r²SCAN predicts that Hg2MgLi3 (P-3m1) has a NN Li–Hg separation of 2.75 Å, a distance between nearest lithium atoms of 2.90 Å and a NN Li–Mg separation of 2.93 Å.
r²SCAN+rVV10 gives SrAgRbCl4 (P21/m) an average atomic basin volume of rubidium from Bader analysis of 28.7 Å3, an average atomic basin volume of silver from Bader analysis of 21.7 Å3, an average atomic basin volume of strontium from Bader analysis of 19.0 Å3 and an average atomic basin volume of chlorine from Bader analysis of 32.8 Å3.
r²SCAN+U gives Mn5Si2O10 (P21/c) a volume of 11.3 Å³ per atom.
r²SCAN+rVV10 predicts that Cd5Rb2As4 (Cmcm) has a Vzz(Rb) of 2.85 ×10²¹ V/m², an EFG asymmetry (Rb) of 0.46, an unsigned quadrupole coupling constant (QCC) of Rb of 9.21 MHz and a frequency of the uppermost Rb NQR line of 4.76 MHz.
r²SCAN gives AlCo2Si (P4/mmm) a 3d orbital population per Co atom (occupied states) of 8.1, a barycentre of the filled part of the Co 3d band referenced to the Fermi energy of -2.29 eV, a 3p orbital population per Al atom (occupied states) of 2.3, a barycentre of the filled part of the Al 3p band referenced to the Fermi energy of -5.09 eV, a 3p orbital population per Si atom (occupied states) of 2.9 and a barycentre of the filled part of the Si 3p band referenced to the Fermi energy of -5.28 eV.
r²SCAN predicts that the 121Sb Mössbauer spectrum of RhSb (P63/mmc) has a Sb IS vs. InSb of 1.08 mm/s, a Sb Mössbauer quadrupole coupling constant e²qQ of -4.24 mm/s, a Vzz(Sb) of 9.68 ×10²¹ V/m² and an EFG asymmetry (Sb) of 0.00.
r²SCAN predicts that LaSbO (C2/m) has a DOS at EF with SOC of 0.018 per eV per atom.
r²SCAN gives Na3Ca2AuO6 (C2/m) a bulk-to-shear modulus ratio of 1.73, a longitudinal sound velocity of 5.46 km/s, a transverse sound velocity of 3.12 km/s, an average elastic wave velocity vm of 3.47 km/s, a Debye temperature θD of 442 K and a minimum lattice contribution to the thermal conductivity of 1.2 W/m·K.
r²SCAN gives Ga2MgO4 (Cm) an a-axis hole effective mass of 3.0 m_0 and a mh* (∥ b) of 7.3 m_0.
r²SCAN gives PdIrMgSc (P4mm) a DOS at EF of 0.21 per eV per atom.
r²SCAN gives Ca2Ir4Ga3Al (P-4m2) a colour parameter L* of 81, a CIELAB a* of -1, a CIE 1976 b* coordinate of 0.00 and a colour coordinate C* (CIELAB) of 1.
r²SCAN predicts that Au2IrBa8 (C2/m) has a 5p orbital population per Ba atom (occupied states) of 6.0, a barycentre of the filled part of the Ba 5p band referenced to the Fermi energy of -14.39 eV, a 5d orbital population per Ir atom (occupied states) of 8.9, a barycentre of the filled part of the Ir 5d band referenced to the Fermi energy of -1.88 eV, a 5d orbital population per Au atom (occupied states) of 9.8 and a barycentre of the filled part of the Au 5d band referenced to the Fermi energy of -4.77 eV.
r²SCAN predicts that LaRh2Ir3 (P6/mmm) has a volume of 17.5 Å³ per atom.
r²SCAN gives InSc6P2S3 (C2/m) an average atomic basin volume of scandium from Bader analysis of 11.1 Å3, an average atomic basin volume of indium from Bader analysis of 31.7 Å3, an average atomic basin volume of phosphorus from Bader analysis of 27.5 Å3 and an average atomic basin volume of sulfur from Bader analysis of 26.0 Å3.
r²SCAN gives Li2AgSn2 (I41/amd) an absorptive part ε2 of the interband dielectric function averaged from 800 to 2500 nm of 25.
r²SCAN gives MoP (Pnma) (remark: metallic, and in good metals electrons carry most of the heat) an electronic thermal conductivity κe at 300 K estimated using the Wiedemann-Franz law of 17 W/m·K, a bulk-to-shear modulus ratio of 1.69, a longitudinal sound velocity of 7.07 km/s, a transverse sound velocity of 4.07 km/s, an average elastic wave velocity vm of 4.52 km/s, a Debye temperature θD of 551 K and a minimum lattice contribution to the thermal conductivity of 1.4 W/m·K. When MoP (hexagonal WC-type, P-6m2) is measured, the Debye temperature is 573 K (single crystal, calorimetric, specific heat).